| Crystal | Symmetry | Case | Theory | Computed VBM–CBM gap [eV] | lab value |
|---|---|---|---|---|---|
| AgZrHf | I4mm, tetragonal | - | HSE06 hybrid DFT | 0.00 | - |
| ordered ScTe0.5Se0.5 | P-6m2, hexagonal | [0001] axis strained by +4.5%, remaining dimensions unchanged | HSE06 hybrid DFT | 0.00 | - |
| YInN2 | I41/amd | - | HSE06 hybrid DFT | 2.15 | - |
| Ti4InSiC2 | P-6m2 | - | vdW-DF-C09 | 0.00 | - |
| Ti3S3Se2Te | R3, rhombohedral | at p = 0.5 GPa | HSE06+D3(BJ) | 0.00 | - |
| Al2GaIn2As5 | I-4m2, tetragonal | - | DFT (PBEsol) | 0.48 | - |
| AuAgI2 | P6_3/mmc, hexagonal | using the KAuI2 cell parameters | MS2 | 1.46 | - |
| Ga2MnS3O | P1, triclinic | - | mBJ | 2.87 | - |
| Ti2C | Cmcm, orthorhombic | using the Ti2O cell parameters | OFR2 | 0.00 | - |
| Rb3NbSeTe3 | R3m | +2.4% biaxial strain in the (0001) plane, other dimensions held | B1WC | 2.12 | - |
| Pb2TlKCl6 | R3, rhombohedral | +3% biaxial strain in (10-10), no Poisson relaxation | mBJ | 4.11 | - |
| CoTa4Si | I422, tetragonal | -1.6% [110] uniaxial strain | DFT (PBEsol) | 0.00 | - |
| Cu2TlCsBr3Cl | P1, triclinic | biaxially strained by +2.4% in the (001) plane | r²SCAN+D4 | 2.81 | - |
| InAg2Au | I-4m2, tetragonal | - | optB88-vdW | 0.00 | - |
| γ-H2CdO2 | - | +3% biaxial strain in (001), no Poisson relaxation | evGW@r²SCAN | 4.49 | H2CdO2 (P-3m1): band gap 4.45 eV (nanostructure, 40 nm, optical absorption) |
| Zn3MnN | P4/mmm, tetragonal | - | HSE06 hybrid DFT | 0.00 | - |